Relaxed structures from a DFT study of Ce on Mo's site in MoTe2 (P63/mmc)

They can include metastable forms and reference structures, such as a clean host or a free molecule. Learned potentials proposed many of the starting structures, and made any amorphous part.

A periodic cell (CeMo17Te36, charge -1, net moment 1 μB), relaxed in HSE06:
54
Lattice="10.6266 0 0 5.3133 9.2029 0 0 0 14.1809" pbc="T T T"
Te 1.936 0.928 1.643
Te 8.709 0.941 1.638
Te 10.626 4.289 1.644
Te 5.342 1.004 1.72
Te 12.39 7.199 1.719
Te 3.489 4.064 1.825
Te 7.081 4.082 1.801
Te 5.301 7.166 1.801
Te 8.865 7.167 1.774
Mo 3.638 1.951 3.544
Mo 7.023 2.014 3.544
Ce 10.612 2.039 3.541
Mo 5.283 5.099 3.544
Mo 8.842 5.148 3.544
Mo 12.362 5.248 3.545
Mo 14.105 8.142 3.545
Mo 7.107 8.153 3.544
Mo 10.647 8.195 3.545
Te 3.489 4.064 5.264
Te 7.082 4.082 5.287
Te 5.301 7.166 5.29
Te 8.865 7.166 5.316
Te 1.937 0.928 5.444
Te 5.342 1.003 5.369
Te 10.626 4.287 5.446
Te 12.391 7.197 5.371
Te 8.707 0.939 5.452
Te 5.311 5.112 8.849
Te 3.546 2.047 8.862
Te 7.083 2.048 8.863
Te 10.628 2.047 8.857
Te 8.85 5.113 8.861
Te 12.401 5.116 8.861
Te 7.082 8.177 8.861
Te 10.624 8.18 8.857
Te 14.171 8.18 8.861
Mo 1.776 1.027 10.631
Mo 5.318 1.023 10.632
Mo 8.864 1.029 10.631
Mo 3.553 4.098 10.631
Mo 7.08 4.099 10.632
Mo 10.631 4.096 10.631
Mo 5.316 7.152 10.631
Mo 8.86 7.162 10.631
Mo 12.4 7.165 10.63
Te 3.546 2.046 12.402
Te 7.085 2.048 12.401
Te 10.629 2.047 12.406
Te 5.311 5.112 12.413
Te 8.851 5.113 12.401
Te 12.401 5.116 12.4
Te 7.082 8.176 12.401
Te 10.625 8.178 12.406
Te 14.171 8.179 12.4

A periodic cell (CeMo17Te36, charge -2), relaxed in HSE06 with forces of up to 0.11 eV/Å left:
54
Lattice="10.6266 0 0 5.3133 9.2029 0 0 0 14.1809" pbc="T T T"
Te 1.932 0.946 1.629
Te 8.724 0.948 1.64
Te 10.64 4.27 1.628
Te 5.33 1.023 1.756
Te 3.536 4.087 1.812
Te 7.112 4.091 1.798
Te 5.328 7.183 1.797
Te 8.876 7.171 1.776
Te 12.405 7.174 1.76
Mo 3.588 2.008 3.545
Mo 7.053 2.029 3.543
Ce 10.638 2.05 3.548
Mo 5.328 5.122 3.544
Mo 8.872 5.149 3.544
Mo 12.389 5.167 3.545
Mo 7.123 8.173 3.545
Mo 10.645 8.192 3.544
Mo 14.143 8.16 3.544
Te 5.331 1.022 5.332
Te 3.536 4.087 5.277
Te 7.113 4.091 5.289
Te 5.328 7.182 5.293
Te 8.876 7.17 5.312
Te 12.406 7.173 5.329
Te 8.727 0.948 5.446
Te 1.933 0.944 5.46
Te 10.64 4.271 5.462
Te 3.558 2.054 8.862
Te 7.094 2.054 8.863
Te 10.64 2.054 8.858
Te 5.325 5.12 8.851
Te 8.864 5.121 8.861
Te 12.413 5.122 8.861
Te 7.095 8.184 8.861
Te 10.636 8.187 8.855
Te 14.182 8.186 8.861
Mo 1.789 1.034 10.635
Mo 5.33 1.03 10.636
Mo 8.874 1.035 10.635
Mo 3.565 4.105 10.635
Mo 7.093 4.105 10.636
Mo 10.643 4.103 10.635
Mo 5.329 7.16 10.635
Mo 8.872 7.169 10.635
Mo 12.411 7.171 10.634
Te 3.558 2.054 12.41
Te 7.096 2.053 12.409
Te 10.641 2.053 12.412
Te 5.326 5.12 12.42
Te 8.864 5.12 12.409
Te 12.414 5.122 12.409
Te 7.095 8.184 12.409
Te 10.638 8.185 12.415
Te 14.182 8.185 12.408

A periodic cell (CeMo17Te36, charge +1, net moment 3 μB), relaxed in HSE06:
54
Lattice="10.6266 0 0 5.3133 9.2029 0 0 0 14.1809" pbc="T T T"
Te 1.959 0.915 1.672
Te 8.683 0.924 1.678
Te 5.321 1.004 1.74
Te 10.626 4.315 1.672
Te 12.38 7.18 1.741
Te 3.514 4.075 1.832
Te 7.102 4.08 1.833
Te 5.311 7.179 1.834
Te 8.89 7.18 1.752
Mo 3.642 1.991 3.581
Mo 6.985 1.992 3.578
Ce 10.631 2.049 3.552
Mo 5.3 5.103 3.573
Mo 8.842 5.223 3.578
Mo 12.401 5.227 3.581
Mo 7.175 8.114 3.576
Mo 14.071 8.12 3.578
Mo 10.637 8.19 3.578
Te 3.517 4.077 5.322
Te 7.101 4.079 5.317
Te 5.312 7.178 5.315
Te 5.325 1.003 5.413
Te 8.888 7.178 5.401
Te 12.384 7.181 5.412
Te 1.942 0.924 5.454
Te 8.704 0.935 5.451
Te 10.626 4.291 5.457
Te 3.543 2.044 8.835
Te 7.084 2.044 8.837
Te 10.627 2.044 8.832
Te 5.312 5.111 8.825
Te 8.853 5.111 8.836
Te 12.398 5.111 8.834
Te 7.082 8.178 8.837
Te 10.625 8.179 8.834
Te 14.17 8.18 8.836
Mo 1.774 1.027 10.602
Mo 5.317 1.025 10.599
Mo 8.863 1.029 10.602
Mo 3.551 4.097 10.597
Mo 7.082 4.097 10.598
Mo 10.631 4.094 10.601
Mo 5.316 7.154 10.598
Mo 8.859 7.162 10.6
Mo 12.401 7.162 10.599
Te 3.544 2.049 12.367
Te 7.082 2.048 12.367
Te 10.627 2.046 12.375
Te 5.311 5.113 12.375
Te 8.85 5.114 12.367
Te 12.401 5.115 12.367
Te 7.081 8.177 12.368
Te 10.626 8.18 12.37
Te 14.169 8.178 12.367

A periodic cell (CeMo17Te36, charge +1, net moment 1 μB), relaxed in DD-RSH-CAM:
54
Lattice="10.6266 0 0 5.3133 9.2029 0 0 0 14.1809" pbc="T T T"
Te 1.947 0.915 1.626
Te 8.697 0.929 1.641
Te 5.318 0.995 1.69
Te 10.619 4.285 1.657
Te 8.872 7.185 1.71
Te 12.38 7.187 1.706
Te 3.503 4.07 1.81
Te 7.104 4.075 1.807
Te 5.307 7.172 1.783
Mo 3.641 1.965 3.535
Mo 6.984 1.973 3.535
Ce 10.644 2.01 3.542
Mo 5.3 5.108 3.535
Mo 8.854 5.239 3.537
Mo 12.367 5.242 3.538
Mo 7.136 8.121 3.535
Mo 14.098 8.133 3.533
Mo 10.619 8.189 3.537
Te 3.505 4.072 5.265
Te 7.099 4.077 5.267
Te 5.301 7.174 5.289
Te 8.69 0.932 5.438
Te 5.317 1.002 5.384
Te 10.617 4.293 5.426
Te 8.865 7.193 5.365
Te 12.381 7.194 5.37
Te 1.951 0.921 5.455
Te 3.542 2.049 8.869
Te 7.082 2.048 8.869
Te 10.625 2.047 8.86
Te 5.311 5.113 8.855
Te 8.851 5.116 8.867
Te 12.396 5.115 8.865
Te 7.079 8.181 8.87
Te 10.623 8.183 8.866
Te 14.172 8.182 8.867
Mo 1.774 1.031 10.64
Mo 5.318 1.025 10.641
Mo 8.862 1.03 10.64
Mo 3.55 4.1 10.639
Mo 7.083 4.1 10.639
Mo 10.632 4.094 10.636
Mo 5.318 7.152 10.639
Mo 8.859 7.164 10.64
Mo 12.401 7.166 10.637
Te 3.542 2.045 12.408
Te 7.085 2.046 12.408
Te 10.626 2.046 12.415
Te 5.312 5.108 12.418
Te 8.854 5.11 12.406
Te 12.397 5.113 12.406
Te 7.08 8.178 12.406
Te 10.627 8.177 12.409
Te 14.171 8.178 12.406

A periodic cell (CeMo17Te36), relaxed in DD-RSH-CAM:
54
Lattice="10.6266 0 0 5.3133 9.2029 0 0 0 14.1809" pbc="T T T"
Te 1.951 0.922 1.643
Te 8.695 0.931 1.666
Te 5.32 1.005 1.701
Te 10.628 4.297 1.657
Te 8.888 7.185 1.723
Te 12.383 7.181 1.706
Te 3.508 4.072 1.801
Te 7.105 4.079 1.811
Te 5.312 7.18 1.804
Mo 3.645 1.987 3.546
Mo 6.976 1.984 3.548
Ce 10.651 2.042 3.544
Mo 5.293 5.102 3.547
Mo 8.848 5.234 3.548
Mo 12.401 5.237 3.548
Mo 7.166 8.117 3.545
Mo 14.075 8.115 3.546
Mo 10.641 8.194 3.547
Te 3.509 4.071 5.293
Te 7.104 4.078 5.283
Te 5.312 7.18 5.29
Te 1.951 0.922 5.445
Te 8.697 0.931 5.425
Te 5.319 1.004 5.394
Te 10.628 4.292 5.437
Te 8.887 7.185 5.371
Te 12.385 7.18 5.388
Te 10.626 2.045 8.849
Te 5.312 5.112 8.843
Te 3.544 2.047 8.857
Te 7.081 2.047 8.857
Te 8.849 5.113 8.856
Te 12.399 5.112 8.855
Te 7.081 8.177 8.857
Te 10.624 8.181 8.853
Te 14.17 8.179 8.855
Mo 1.773 1.028 10.628
Mo 5.317 1.024 10.629
Mo 8.862 1.029 10.628
Mo 3.553 4.098 10.628
Mo 7.079 4.098 10.628
Mo 10.63 4.094 10.627
Mo 5.316 7.152 10.627
Mo 8.859 7.162 10.627
Mo 12.4 7.163 10.626
Te 3.543 2.047 12.4
Te 7.083 2.046 12.4
Te 10.626 2.046 12.406
Te 5.312 5.111 12.412
Te 8.85 5.112 12.399
Te 12.4 5.114 12.398
Te 7.08 8.176 12.398
Te 10.626 8.178 12.402
Te 14.169 8.177 12.398

A periodic cell (CeMo17Te36, charge -1, net moment 1 μB), relaxed in DD-RSH-CAM:
54
Lattice="10.6266 0 0 5.3133 9.2029 0 0 0 14.1809" pbc="T T T"
Te 1.935 0.931 1.639
Te 8.71 0.943 1.64
Te 10.627 4.288 1.643
Te 5.341 1.003 1.712
Te 12.389 7.199 1.71
Te 3.488 4.064 1.821
Te 7.083 4.08 1.801
Te 5.3 7.169 1.8
Te 8.865 7.167 1.771
Mo 3.639 1.948 3.544
Mo 7.022 2.007 3.544
Ce 10.621 2.044 3.541
Mo 5.28 5.097 3.544
Mo 8.848 5.148 3.544
Mo 12.362 5.25 3.545
Mo 14.098 8.143 3.545
Mo 7.111 8.159 3.544
Mo 10.646 8.195 3.545
Te 3.489 4.063 5.268
Te 7.083 4.08 5.287
Te 5.301 7.168 5.29
Te 8.865 7.165 5.318
Te 1.936 0.93 5.447
Te 8.709 0.941 5.449
Te 5.341 1.002 5.377
Te 10.627 4.286 5.447
Te 12.39 7.197 5.379
Te 5.311 5.112 8.845
Te 3.546 2.047 8.858
Te 7.083 2.048 8.859
Te 10.628 2.046 8.852
Te 8.85 5.112 8.857
Te 12.401 5.115 8.857
Te 7.081 8.176 8.858
Te 10.624 8.18 8.853
Te 14.171 8.18 8.857
Mo 1.776 1.027 10.631
Mo 5.318 1.023 10.632
Mo 8.864 1.029 10.631
Mo 3.553 4.098 10.631
Mo 7.079 4.099 10.632
Mo 10.63 4.096 10.631
Mo 5.316 7.152 10.631
Mo 8.859 7.162 10.631
Mo 12.399 7.165 10.63
Te 3.545 2.046 12.405
Te 7.084 2.048 12.405
Te 10.628 2.046 12.41
Te 5.311 5.111 12.418
Te 8.85 5.113 12.405
Te 12.401 5.115 12.404
Te 7.081 8.176 12.405
Te 10.624 8.178 12.41
Te 14.171 8.178 12.403

A periodic cell (CeMo17Te36, charge -2), relaxed in DD-RSH-CAM with forces of up to 0.11 eV/Å left:
54
Lattice="10.6266 0 0 5.3133 9.2029 0 0 0 14.1809" pbc="T T T"
Te 1.932 0.947 1.629
Te 8.725 0.949 1.638
Te 10.641 4.269 1.628
Te 5.33 1.023 1.751
Te 3.535 4.087 1.81
Te 7.114 4.09 1.797
Te 5.327 7.184 1.796
Te 8.876 7.171 1.775
Te 12.405 7.175 1.755
Mo 3.588 2.002 3.545
Mo 7.055 2.022 3.543
Ce 10.636 2.048 3.548
Mo 5.328 5.122 3.544
Mo 8.878 5.149 3.544
Mo 12.383 5.17 3.545
Mo 7.126 8.178 3.545
Mo 10.645 8.192 3.544
Mo 14.138 8.165 3.545
Te 5.332 1.022 5.337
Te 3.535 4.087 5.279
Te 7.114 4.09 5.29
Te 5.327 7.184 5.294
Te 8.876 7.17 5.314
Te 12.406 7.174 5.333
Te 8.728 0.949 5.448
Te 1.933 0.946 5.46
Te 10.641 4.27 5.462
Te 5.325 5.12 8.846
Te 3.558 2.054 8.858
Te 7.094 2.054 8.859
Te 10.64 2.054 8.854
Te 8.864 5.12 8.857
Te 12.413 5.122 8.857
Te 7.095 8.184 8.857
Te 10.636 8.187 8.851
Te 14.182 8.186 8.857
Mo 1.789 1.034 10.635
Mo 5.33 1.029 10.636
Mo 8.874 1.035 10.635
Mo 3.566 4.105 10.635
Mo 7.093 4.105 10.635
Mo 10.643 4.104 10.636
Mo 5.329 7.16 10.635
Mo 8.872 7.169 10.635
Mo 12.411 7.171 10.634
Te 3.557 2.054 12.414
Te 7.095 2.053 12.413
Te 10.641 2.053 12.416
Te 5.326 5.119 12.425
Te 8.864 5.12 12.413
Te 12.414 5.122 12.412
Te 7.095 8.184 12.413
Te 10.637 8.185 12.419
Te 14.182 8.185 12.411

A periodic cell (CeMo17Te36, charge +1, net moment 3 μB), relaxed in DD-RSH-CAM:
54
Lattice="10.6266 0 0 5.3133 9.2029 0 0 0 14.1809" pbc="T T T"
Te 1.956 0.919 1.674
Te 8.685 0.926 1.678
Te 5.322 1.005 1.733
Te 10.628 4.31 1.674
Te 12.38 7.18 1.736
Te 3.512 4.075 1.83
Te 7.102 4.079 1.832
Te 5.31 7.18 1.834
Te 8.89 7.181 1.751
Mo 3.645 1.988 3.584
Mo 6.985 1.988 3.58
Ce 10.628 2.047 3.556
Mo 5.299 5.102 3.575
Mo 8.842 5.223 3.58
Mo 12.401 5.23 3.584
Mo 7.175 8.114 3.578
Mo 14.069 8.122 3.58
Mo 10.638 8.191 3.58
Te 3.516 4.076 5.325
Te 7.102 4.078 5.319
Te 5.311 7.179 5.317
Te 5.326 1.004 5.422
Te 8.889 7.179 5.405
Te 12.385 7.182 5.42
Te 1.94 0.928 5.454
Te 8.707 0.937 5.453
Te 10.628 4.287 5.458
Te 3.542 2.043 8.83
Te 7.084 2.044 8.832
Te 10.627 2.043 8.826
Te 5.312 5.11 8.818
Te 8.853 5.111 8.832
Te 12.397 5.11 8.829
Te 7.082 8.178 8.832
Te 10.624 8.178 8.83
Te 14.17 8.18 8.832
Mo 1.775 1.028 10.6
Mo 5.317 1.025 10.597
Mo 8.863 1.029 10.6
Mo 3.551 4.098 10.594
Mo 7.082 4.098 10.596
Mo 10.631 4.094 10.599
Mo 5.317 7.154 10.596
Mo 8.859 7.162 10.597
Mo 12.401 7.162 10.596
Te 3.544 2.049 12.37
Te 7.082 2.048 12.37
Te 10.627 2.046 12.379
Te 5.311 5.113 12.379
Te 8.85 5.114 12.37
Te 12.401 5.115 12.37
Te 7.081 8.177 12.371
Te 10.625 8.18 12.373
Te 14.169 8.178 12.37
